Simulation summary

Crystal & Space group & Method & Cell volume per atom [Å^3/atom] & measured \\
\hline
CoGa4N5 & P3m1 & DFT-r2SCAN & 11.2 & - \\
beta-Ga2Se3 & Cc & DFT-HSE06 & 25.5 & volume = 24.56 Å³/atom (diffraction) \\
LiGa6Si & R-3m & r2SCAN+rVV10 & 19.7 & - \\
La4AlS3 & Pm-3m & DFT-PBEsol & 26.0 & - \\
FeCo$_2$Ni intermetallic & P4/mmm & DFT-r2SCAN & 10.9 & - \\
calcium magnesium telluride (Ca$_2$MgTe$_3$) & P2/m & r2SCAN+rVV10 & 32.3 & - \\
Fe$_2$CoNi intermetallic & Fm$\bar{3}$m & DFT-r2SCAN & 11.5 & - \\
NaPt2Be2 & I4/mmm & DFT (LDA) & 14.5 & - \\
thallium copper hafnium telluride (TlCuHfTe$_3$) & Pnma & r2SCAN+rVV10 & 28.7 & - \\
indium selenide (In$_2$Se$_3$) & R3m & DFT-r2SCAN & 28.3 & volume = 27.25 Å³/atom (diffraction) \\
calcium manganese oxide (CaMn$_4$O$_5$) & C2/m & r2SCAN+U & 11.5 & - \\
niobium sulfide (Nb$_3$S$_4$) & P6$_3$/m & DFT-r2SCAN & 19.5 & - \\
LaAsSe & Pnma & r2SCAN+rVV10 & 25.7 & - \\
ordered Hg$_{0.5}$Zn$_{0.5}$S & R3m & DFT-HSE06 & 22.8 & - \\
lithium rhodium hydride (Li$_2$RhH$_3$) & Cmmm & DFT-r2SCAN & 7.3 & - \\
Sb$_6$Te$_{13}$ & R$\bar{3}$m & rev-vdW-DF2 & 32.3 & - \\
Pt2ThSe4 & P42/mmc & DFT-r2SCAN & 24.5 & - \\
CuAl5O8 & F-43m & DFT-r2SCAN & 9.2 & - \\
La6AgIn3Se14 & P3 & DFT-r2SCAN & 27.4 & - \\
Ni2Al3Si & R3m & DFT-r2SCAN & 14.3 & - \\
ordered Ga$_{0.5}$Al$_{0.5}$Ge$_{0.5}$Si$_{0.5}$As & P3m1 & DFT-r2SCAN & 22.3 & - \\
cobalt hafnium niobium sulfide (CoHf$_2$NbS$_6$) & R$\bar{3}$ & DFT-r2SCAN & 18.9 & - \\
Cu$_3$Ga$_5$Al$_3$ intermetallic & I4mm & DFT-r2SCAN & 15.3 & - \\
WSb$_2$O$_6$ & Pc & DFT-r2SCAN & 14.3 & WSb2O6 (P-1): volume = 14.04 Å³/atom (295 K, diffraction) \\
lithium copper manganese telluride (LiCu$_2$Mn$_6$Te$_9$) & Pmmn & DFT-r2SCAN & 28.5 & - \\
sodium silver aluminum telluride (Na$_4$AgAlTe$_4$) & Pbca & r2SCAN+rVV10 & 32.0 & - \\
NiHf2S4 & Cm & DFT-r2SCAN & 19.0 & - \\
tin bismuth antimonide (SnBiSb$_2$) & R3m & r2SCAN+rVV10 & 30.9 & - \\
NiGa intermetallic & P6/mmm & DFT-PBEsol & 13.8 & NiGa (Pm-3m): volume = 12.02 Å³/atom (diffraction) \\
cristobalite-type BPO4 & I-4 & r2SCAN+rVV10 & 10.3 & volume = 10.38 Å³/atom (diffraction) \\
Ba2CaAl2O6 & R-3m & DFT-r2SCAN & 15.7 & - \\
BaAlN & P4/nmm & vdW-DF3-opt2 & 21.4 & - \\